Calculated properties

crystal  space group  system  observed  theory  result
Ag₂Pd  C2/m, #12  (100) surface plane, 16.9 Å film  -  MACE-MPA-0 (machine-learned potential)  surface energy per unit area 1.15 J m⁻²
SrIn2P2  P63/mmc  -  a = 4.095, c = 17.812 Å (hexagonal layered, single crystal, quoted from earlier crystal growth work)  GGA-PBE  lattice parameter a 4.144 Å; cell parameter along the c axis 18.02 Å